Simulation summary

crystal, symmetry, system, theory, volume per atom [Å^3/atom], experimental value
Mg2GeO4, Fddd, -, r2SCAN meta-GGA, 11.1, Mg2GeO4 (Fd-3m): volume = 10.01 Å³/atom (diffraction)
Al3AuRu2, Cmmm, -, vdW-DF3-opt1, 14.0, -
CdSn, Pm-3m, -, GGA-PBEsol, 24.4, -
YNiGe2, Amm2, -, HSE06 hybrid DFT, 20.2, -
YNa2AsO4, P2/m, -, optB86b-vdW, 13.0, -
GaSH, P1, -, vdW-DF-cx, 19.4, -
TaInSe4, P2/c, +1% uniaxial strain along [100], GGA-PBEsol, 24.2, -
V2CGe, P63/mmc, -, DFT-LDA, 11.3, -